## Ta3NbO10 (space group Pm), -0.5% uniaxial strain along [010]
GGA-PBE results
lattice constant a: 3.872 angstrom
lattice parameter b: 3.867 angstrom
c-axis lattice parameter: 13.15 angstrom
ρ_calc: 6.710 g/cm³
average nearest-neighbor distance: 1.937 angstrom
shortest center-to-vertex distance in the Nb coordination polyhedron: 1.893 angstrom

## TiKOSe (space group Pmm2), -0.75% biaxial strain parallel to (100)
GGA-PBEsol results
lattice constant a: 3.500 angstrom
lattice parameter b: 4.215 angstrom
c-axis lattice parameter: 6.186 angstrom
ρ_calc: 3.310 g/cm³
average nearest-neighbor distance: 2.229 angstrom
shortest center-to-vertex distance in the O coordination polyhedron: 1.914 angstrom

## Cu3Se2Te (space group P3m1)
GGA-PBEsol results
lattice constant a: 3.969 angstrom
c-axis lattice parameter: 17.89 angstrom
ρ_calc: 6.479 g/cm³
average nearest-neighbor distance: 2.424 angstrom

## PbLiAs (space group P4_2/mmc)
GGA-PBEsol results
lattice constant a: 4.861 angstrom
c-axis lattice parameter: 6.911 angstrom
ρ_calc: 5.880 g/cm³
average nearest-neighbor distance: 2.614 angstrom

## Co4Nb3B7 (space group Cmcm)
GGA-PBE results
lattice constant a: 3.205 angstrom
lattice parameter b: 18.40 angstrom
c-axis lattice parameter: 8.889 angstrom
experiment: a = 3.202, b = 18.432, c = 8.917 Å (diffraction, on the paper's own axes)

## SnPb (space group F-43m)
GGA-PBE results
lattice constant a: 6.864 angstrom
ρ_calc: 6.694 g/cm³
average nearest-neighbor distance: 2.972 angstrom

## Ba2CdGeO5 (space group Pmm2), at 3 GPa
r²SCAN results
lattice constant a: 4.050 angstrom
lattice parameter b: 8.342 angstrom
c-axis lattice parameter: 4.341 angstrom
ρ_calc: 6.111 g/cm³
average nearest-neighbor distance: 2.096 angstrom
shortest center-to-vertex distance in the O coordination polyhedron: 1.730 angstrom

## HgCd3S3Se (space group Pm)
GGA-PBEsol results
lattice constant a: 6.821 angstrom
lattice parameter b: 4.185 angstrom
c-axis lattice parameter: 7.244 angstrom
ρ_calc: 5.726 g/cm³
average nearest-neighbor distance: 2.545 angstrom
β (conventional cell): 90.04 °

## hexagonal rhenium diboride (space group P6_3/mmc)
GGA-PBEsol results
lattice constant a: 2.895 angstrom
c-axis lattice parameter: 7.464 angstrom
ρ_calc: 12.74 g/cm³
average nearest-neighbor distance: 1.955 angstrom
experiment: a = 2.9, c = 7.478 Å (hexagonal, powder), density = 12.68 g/cm³ (hexagonal, theoretical density from lattice)

## Ti3ZrSi3Ge (space group Pm)
GGA-PBE results
lattice constant a: 5.129 angstrom
lattice parameter b: 3.716 angstrom
c-axis lattice parameter: 6.717 angstrom
ρ_calc: 5.081 g/cm³
average nearest-neighbor distance: 2.544 angstrom
β (conventional cell): 90.63 °

## distrontium iridium tetroxide (Sr2IrO4) (space group I4/mmm), pressure: 4.5 GPa
GGA-PBE results
lattice constant a: 3.918 angstrom
c-axis lattice parameter: 12.61 angstrom
ρ_calc: 7.406 g/cm³
average nearest-neighbor distance: 2.113 angstrom
shortest center-to-vertex distance in the Ir coordination polyhedron: 1.959 angstrom
longest center-to-vertex distance in the Ir coordination polyhedron: 2.066 angstrom
experiment: Sr2IrO4 (K2MgF4 type, I4/mmm) at ambient pressure: a = 3.89, c = 12.92 Å

## SnTi2MnO6 (space group R3), +1% biaxial strain parallel to (0001)
GGA-PBEsol results
lattice constant a: 5.407 angstrom
c-axis lattice parameter: 13.58 angstrom
ρ_calc: 5.295 g/cm³
average nearest-neighbor distance: 1.968 angstrom
shortest center-to-vertex distance in the Ti coordination polyhedron: 1.863 angstrom
longest center-to-vertex distance in the Ti coordination polyhedron: 2.100 angstrom

## NbMnSi2 (space group P2_1), uniaxial strain ε = +1.6% along [010]
GGA-PBEsol results
lattice constant a: 4.725 angstrom
lattice parameter b: 4.883 angstrom
c-axis lattice parameter: 4.755 angstrom
ρ_calc: 6.180 g/cm³
average nearest-neighbor distance: 2.387 angstrom
shortest center-to-vertex distance in the Mn coordination polyhedron: 2.293 angstrom

## Cu5Mg2 (space group I4/mmm)
GGA-PBE results
lattice constant a: 3.068 angstrom
c-axis lattice parameter: 20.89 angstrom
ρ_calc: 6.187 g/cm³
average nearest-neighbor distance: 2.604 angstrom
shortest center-to-vertex distance in the Mg coordination polyhedron: 2.715 angstrom
longest center-to-vertex distance in the Mg coordination polyhedron: 3.289 angstrom

## NbBiSe4 (space group P2/m), +4.5% biaxial strain parallel to (100)
PBE+D3(BJ) results
lattice constant a: 5.579 angstrom
lattice parameter b: 3.890 angstrom
c-axis lattice parameter: 7.265 angstrom
ρ_calc: 6.513 g/cm³
average nearest-neighbor distance: 2.666 angstrom
shortest center-to-vertex distance in the Nb coordination polyhedron: 2.586 angstrom

## Ni2Pd2SiGe3 (space group Pm)
GGA-PBEsol results
lattice constant a: 5.484 angstrom
lattice parameter b: 3.485 angstrom
c-axis lattice parameter: 5.954 angstrom
ρ_calc: 8.408 g/cm³
average nearest-neighbor distance: 2.383 angstrom
β (conventional cell): 90.22 °

## SnCoSr (space group Pnma)
GGA-PBE results
lattice constant a: 7.957 angstrom
lattice parameter b: 4.800 angstrom
c-axis lattice parameter: 7.249 angstrom

## V4Mn2Si5 (space group Ibam)
GGA-PBE results
lattice constant a: 7.323 angstrom
lattice parameter b: 16.42 angstrom
c-axis lattice parameter: 4.808 angstrom

## Zn3Mg2O5 (space group R3m), -2% biaxial strain parallel to (10-10)
GGA-PBEsol results
lattice constant a: 3.269 angstrom
c-axis lattice parameter: 38.53 angstrom
ρ_calc: 4.638 g/cm³
average nearest-neighbor distance: 1.958 angstrom
shortest center-to-vertex distance in the O coordination polyhedron: 1.953 angstrom
longest center-to-vertex distance in the O coordination polyhedron: 1.975 angstrom

## LiNbO3-type zinc metastannate
GGA-PBEsol results
lattice constant a: 5.286 angstrom
c-axis lattice parameter: 14.03 angstrom
ρ_calc: 6.812 g/cm³
average nearest-neighbor distance: 2.009 angstrom
experiment: a = 5.262, c = 14.003 Å (powder)

## Au2CoF8 (space group P2_1/c)
PBE+U results
lattice constant a: 5.618 angstrom
lattice parameter b: 5.825 angstrom
c-axis lattice parameter: 11.07 angstrom
β (conventional cell): 110.1 °

## FeZnTe2 (space group P-4m2), +2.4% uniaxial strain along [110]
rev-vdW-DF2 results
lattice constant a: 4.067 angstrom
c-axis lattice parameter: 6.061 angstrom
ρ_calc: 6.239 g/cm³
average nearest-neighbor distance: 2.662 angstrom
shortest center-to-vertex distance in the Fe coordination polyhedron: 2.662 angstrom
longest center-to-vertex distance in the Fe coordination polyhedron: 2.926 angstrom

## MoCoSr2O6 (space group Fm-3m), pressure: 2 GPa
GGA-PBEsol results
remark: doubtful
lattice constant a: 7.787 angstrom

## Ag2SrSi2 (space group I4/mmm), +2% biaxial strain parallel to (001)
GGA-PBEsol results
lattice constant a: 4.427 angstrom
c-axis lattice parameter: 10.19 angstrom
ρ_calc: 5.979 g/cm³
average nearest-neighbor distance: 2.647 angstrom
shortest center-to-vertex distance in the Ag coordination polyhedron: 2.608 angstrom
longest center-to-vertex distance in the Ag coordination polyhedron: 2.608 angstrom
experiment: unstrained Ag2SrSi2 (ThCr2Si2 type, I4/mmm): a = 4.38, c = 10.48 Å (X-ray diffraction), density = 5.94 g/cm³ (X-ray density, X-ray diffraction)